Computed values

* sodalite-type Na4Ga3Ge3O12Cl: r2SCAN volume 16.5 Å³ per atom
* orthorhombic Ag1 Sn2 Sr3 in Pnma, No. 62: r2SCAN volume 34.4 Å³ per atom
* RbK(OH)Cl in P21/m: r2SCAN volume 22.4 Å³ per atom
* monoclinic Pr1 Rb3 Tb2 Te6 in C2/m, No. 12: r2SCAN+rVV10 volume 37.7 Å³ per atom
* rhombohedral Mn1 Sc1 Zn17 in R3m, No. 160: r2SCAN volume 14.9 Å³ per atom
* Fe6Pd12Zn in R-3: r2SCAN volume 14.2 Å³ per atom
* rhombohedral Cl6 Na2 Np1 Rb1 in R3, No. 146: r2SCAN+U volume 29.9 Å³ per atom
* tetragonal As1 Cu1 Ge1 Zr1 in P4/nmm, No. 129: r2SCAN volume 16.7 Å³ per atom
* C3H10Cl2N2Pt in Pbcm: r2SCAN+rVV10 volume 10.1 Å³ per atom [expt.: volume = 10.96 Å³/atom (296 K, diffraction)]
* MnPd2Cu in I4/mmm: r2SCAN volume 14.1 Å³ per atom
* orthorhombic P1 Sr2 Zn1 in Amm2, No. 38: r2SCAN+rVV10 volume 27.4 Å³ per atom
* orthorhombic Ca2 Cu1 P1 in Amm2, No. 38: r2SCAN volume 22.3 Å³ per atom
* monoclinic Na1 O5 P1 Pu1 in C2/c, No. 15: r2SCAN volume 14.5 Å³ per atom
* trigonal La1 Mg1 Pt2 Zn2 in P-3m1, No. 164: r2SCAN volume 19.2 Å³ per atom
* monoclinic Al2 La1 Y6 in C2/m, No. 12: r2SCAN volume 30.0 Å³ per atom
* trigonal Co1 Cu1 Sn2 Zr2 in P3m1, No. 156: r2SCAN volume 18.7 Å³ per atom
* tetragonal Mg2 Pd5 Si2 Sn1 in P4/mbm, No. 127: r2SCAN volume 16.3 Å³ per atom
* Mg5Ga2Al in P63/mmc: r2SCAN volume 21.0 Å³ per atom
* orthorhombic Ba1 H2 I1 in Fmmm, No. 69: r2SCAN+rVV10 volume 25.6 Å³ per atom
* monoclinic B2 Ce5 N6 in C2/m, No. 12: r2SCAN volume 14.2 Å³ per atom
* monoclinic Au1 Nb1 Ni1 in C2/m, No. 12: r2SCAN volume 15.1 Å³ per atom
* monoclinic O9 Pu2 Rb3 Sr1 in Cm, No. 8: r2SCAN volume 16.8 Å³ per atom
* triclinic C13H12F3N5 in P-1, No. 2: r2SCAN+rVV10 volume 9.5 Å³ per atom
* hexagonal Al1 Ni1 Yb1 in P-62m, No. 189: r2SCAN volume 17.5 Å³ per atom